DFT results

crystal  symmetry  case  method  remark  result  lab value
Y8P4TeSe3  Imm2  -  PET-OMat-S (machine-learned potential)  -  atomic volume 24.3 Å3/atom  -
PS2Sc3  No. 15  -  rMS-RPBEl  -  density of states within about 0.4 eV of the Fermi energy 0.404 states/eV per atom  -
NTiZr3  No. 221  -  N12  -  E_form -0.70 eV per atom  -
CrSn2  P6222  -  LAK  doubtful: it includes the strain energy of another functional's geometry  E_form 0.44 eV per atom  -
NbRe2S4Se2  No. 156  -  rev-vdW-DF2  -  atomic volume 20.0 Å3/atom  -
YAuAg  I4mm  -  HSE06 hybrid DFT  doubtful: it includes the strain energy of another functional's geometry  E_form -0.64 eV per atom  -
C20H17N3O3  No. 1  -  HSE06+D3  -  atomic volume 9.7 Å3/atom  volume = 10.45 Å³/atom (293 K, diffraction)
ordered Mg0.5Cd0.5S  No. 156  -  rMS-RPBEl  -  atomic volume 24.8 Å3/atom  -
Ba2H2Se  No. 139  -  vdW-DF3-opt2  -  calculated VBM–CBM gap 2.00 eV  -
C28H22O2S4  No. 14  at 4 GPa  DFT-LDA  -  atomic volume 8.5 Å3/atom  C28H22O2S4 (P21/c) at ambient pressure: volume = 10.96 Å³/atom (173 K, diffraction)
Br5CuLi4  No. 160  +1% uniaxial strain along [11-20]  AM05  -  calculated VBM–CBM gap 2.00 eV  -
La4CuO7  C2/m  at 20 GPa  DFT (PBEsol)  -  calculated VBM–CBM gap 0.00 eV  -